First-principles data

r2SCAN meta-GGA predicts that Mg2Pt4B (Cmmm) ((001) biaxial strain, ε = -2%) has a volume of 14.5 Å³/atom.
HSE06 hybrid DFT predicts that a sheet of NpTeO5 has an electron affinity of 4.43 eV.
TM predicts that CoCu5Pd3 (Imm2) (under an applied pressure of 20 GPa) (remark: doubtful: the cells may be in different spin or electronic states, so their differences needn't come from the stated change) has a net moment of 0.23 μB/atom.
GGA-PBEsol gives BaSrCu3O5 (C2/m) (C2/m order with 100% unlike pairs) a density of states within about 0.4 eV of the Fermi level of 0.279 states/eV per atom and an energy relative to the Amm2 order of 1.013 meV/atom.
GGA-PBEsol gives copper thiochromite (CuCr2S4) (I41/amd) ((001) plane strained biaxially by +2%, remaining dimensions unchanged) a density of states within about 0.4 eV of the Fermi level of 0.449 states/eV per atom, a spin polarisation near the Fermi level of 80.27 %, a largest spin moment on one atom of 2.676 μB and a mean in-plane stress, positive in tension of 4.312 GPa.
GGA-PBEsol gives TiGaH6 (R-3m) (remark: doubtful) a density of 4.059 g/cm³ and a lattice constant c of 12.94 Å.
GGA-PBEsol predicts that Ga2B2P3Sb (R3m) (+1.5% biaxial strain in the (0001) plane) has a mean electron mass of 0.22 m_e.
r2SCAN meta-GGA gives Cd2Zn2SeTe3 (P3m1) a mean electron mass of 0.11 m_e.
r2SCAN meta-GGA predicts that Y5CuIn4 (P4/mmm) has a density of states within about 0.2 eV of the Fermi level of 0.561 states/eV per atom.
GGA-PBEsol predicts that UFeSe3 (Cmcm) has an energy of formation of -0.70 eV/atom.
HSE06 hybrid DFT predicts that Ti5Mo6Cu (Immm) has a density of states within about 0.4 eV of the Fermi level of 0.969 states/eV per atom.
GGA-PBEsol predicts that Chevrel-phase Mo3Te4 ((11-20) biaxial strain, ε = +0.8%) has a volume of 24.9 Å³/atom. Measurements on unstrained Mo3Te4 (R-3) find a volume of 24.94 Å³/atom (293 K, diffraction).
r2SCAN+D3(BJ)-ATM predicts that C9H6FNO3Se (P-1) has a static permittivity of 3.6.
GFN1-xTB (tight binding) predicts that tungsten(IV) sulfide (WS2) (P-6m2) ((0001) biaxial strain, ε = +0.75%) (remark: doubtful: it relaxed to a cell whose proportions differ from the given one's by over 8%) has a calculated band gap of 1.70 eV. Experimentally, WS2 (P-6m2) has a band gap of 2.38 eV (film, 1 layer, 300 K, scanning tunnelling spectroscopy).
PET-OMat-S (machine-learned potential) gives Ti3C2N (Immm) (at 6 GPa) a volume of 9.8 Å³/atom.
HSE12 predicts that Ni4AuAl3 (P4/mmm) has a density of states within about 0.2 eV of the Fermi level of 0.294 states/eV per atom.